DFT results

ordered WSe0.25S1.75 (space group No. 8), neutral sulfur vacancy (V_S) (site 3 of 7), 24-atom simulation cell / r²SCAN+rVV10 / computed widest gap near the Fermi level: 0.449 eV / computed gap between filled and empty levels: 0.449 eV
ordered W0.5Mo0.5Se2 (space group No. 187), niobium-on-molybdenum substitution (Nb_Mo), sublattice concentration 1/4 / DFT-HSE06 / computed widest gap near the Fermi level: 0.996 eV / computed gap between filled and empty levels: 0.000 eV [observed: W0.5Mo0.5Se2 (monolayer, P63/mmc): optical gap = 1.63 eV (monolayer, 12 K, photoluminescence)]
ordered AlP0.5As0.5 (space group No. 156), neutral aluminum vacancy (V_Al) (next to 1 As and 3 P), 36-atom simulation cell / DFT-PBE (remark: doubtful: the moment doesn't fit the electron count, so bands are partly filled on this k-mesh) / computed widest gap near the Fermi level: 1.620 eV / computed gap between filled and empty levels: 0.000 eV
LuO7ScSi2 (space group No. 5), neutral hydrogen in an interstitial position (H_i), 33-atom simulation cell / DFT-r2SCAN / computed widest gap near the Fermi level: 5.357 eV / computed gap between filled and empty levels: 0.000 eV
ordered Ga1.5Al0.5O3 (space group No. 146), neutral oxygen vacancy (V_O) (site 2 of 2), 40-atom simulation cell / HSE06@PBE / computed widest gap near the Fermi level: 3.647 eV / computed gap between filled and empty levels: 3.647 eV [observed: Ga1.5Al0.5O3 (alloy, monoclinic beta, C2/m): band gap = 5.15 eV (film, XPS energy loss onset)]
InGaN2 (space group P3m1) / DFT-r2SCAN / computed widest gap near the Fermi level: 0.551 eV / computed gap between filled and empty levels: 0.551 eV [observed: In0.5Ga0.5N (alloy, wurtzite, P63mc): band gap = 1.75 eV (film, 295 K, optical absorption)]
MoSe5Te3W3 (space group No. 156), neutral selenium on the tellurium site (Se_Te) (site 2 of 3), 36-atom simulation cell / DFT (LDA) / computed widest gap near the Fermi level: 0.273 eV / computed gap between filled and empty levels: 0.273 eV
Al2GaInN4 (space group No. 111), neutral gallium on the indium site (Ga_In), 32-atom simulation cell / DFT (LDA) / computed widest gap near the Fermi level: 2.032 eV / computed gap between filled and empty levels: 2.032 eV
MgS6Zn5 (space group No. 156), phosphorus-on-sulfur substitution (P_S) (site 4 of 6), sublattice concentration 1/18 / DFT-HSE06 / computed widest gap near the Fermi level: 2.324 eV / computed gap between filled and empty levels: 0.000 eV / net spin moment of the cell: 1 μB / largest spin moment on one atom: 0.312 μB
Ge3Si2Sn (space group No. 119), at a (001) biaxial strain of +1% / HSE06@PBE / computed widest gap near the Fermi level: 0.818 eV / computed gap between filled and empty levels: 0.818 eV
MgIn2S4 (space group I41/amd) / RPBE / computed widest gap near the Fermi level: 1.980 eV / computed gap between filled and empty levels: 1.980 eV
AlSb (space group No. 156), at a (0001) biaxial strain of -0.75% / DFT-PBEsol / computed widest gap near the Fermi level: 1.057 eV / computed gap between filled and empty levels: 1.057 eV [observed: unstrained AlSb (F-43m): band gap = 1.58 eV (indirect)]
3C-CSi (space group No. 216), neutral hydrogen in an interstitial position (H_i), 54-atom simulation cell / AM05 / computed widest gap near the Fermi level: 1.195 eV / computed gap between filled and empty levels: 0.000 eV [observed: undoped CSi (cubic, F-43m): band gap = 2.39 eV (300 K)]
ordered CdSe0.4Te0.6 (space group No. 119), antimony-on-cadmium substitution (Sb_Cd) (next to 4 Te), doped with 20% antimony / PBE+D3 / computed widest gap near the Fermi level: 0.450 eV / computed gap between filled and empty levels: 0.000 eV [observed: undoped CdSe0.4Te0.6 (alloy): band gap = 1.32 eV (minimum of gap versus composition)]
AlGaO3 (space group No. 8), nitrogen-on-oxygen substitution (N_O) (next to 3 Ga), doped with 8.33% nitrogen / PBE0@PBE (remark: doubtful) / computed widest gap near the Fermi level: 3.542 eV [observed: AlGaO3 (alloy, R-3c): band gap = 6.45 eV (film, XPS energy-loss onset)]
Hf3Zr3N4O6 (space group Cm) / HSE03 / computed widest gap near the Fermi level: 3.848 eV / computed gap between filled and empty levels: 3.848 eV
WZ AlAs, neutral hydrogen in an interstitial position (H_i), 36-atom simulation cell / DFT-r2SCAN / computed widest gap near the Fermi level: 2.079 eV / computed gap between filled and empty levels: 0.000 eV [observed: undoped AlAs (F-43m): band gap = 2.16 eV]
SiGe (space group P3m1), Al substituting for Si (next to 3 Ge and 1 Si), 1 in 12 / DFT-PBEsol / computed widest gap near the Fermi level: 0.285 eV / computed gap between filled and empty levels: 0.000 eV [observed: Si0.5Ge0.5 (alloy, amorphous): optical gap = 1.43 eV (film, hydrogenated a-Si,Ge:H, about 50 at.% Ge, magnetron sputtered, Tauc plot)]
ordered CdS0.75Se0.25 (space group No. 215), neutral sulfur on the selenium site (S_Se), 32-atom simulation cell / LAK / computed widest gap near the Fermi level: 1.672 eV / computed gap between filled and empty levels: 1.672 eV
BaO6SrTi2 (space group No. 44) / DFT-PBE / computed widest gap near the Fermi level: 2.154 eV / computed gap between filled and empty levels: 2.154 eV [observed: Ba0.5Sr0.5TiO3 (alloy, Pm-3m): optical gap = 3.2 eV (film, spin-coated at 8000 rpm on Si(100), annealed 850 C, reflectance Tauc plot)]
ordered Ga0.6Al0.4As (space group No. 8) / DFT-PBE / computed widest gap near the Fermi level: 1.005 eV / computed gap between filled and empty levels: 1.005 eV [observed: Ga0.6Al0.4As (alloy, F-43m): band gap = 1.92 eV (film, 296 K, band-edge photoluminescence peak energy, composition by AES)]
ordered In0.5Al1.5O3 (space group No. 146), tin-on-aluminum substitution (Sn_Al) (site 3 of 3), sublattice concentration 1/12 / PBE+D3(BJ) / computed widest gap near the Fermi level: 3.136 eV / computed gap between filled and empty levels: 0.000 eV
In4SbAs3 (space group P-43m) / DFT-PBE / computed widest gap near the Fermi level: 0.214 eV / computed gap between filled and empty levels: 0.000 eV
LaNb2O8Y (space group No. 5) / DFT-PBE / computed widest gap near the Fermi level: 3.552 eV / computed gap between filled and empty levels: 3.552 eV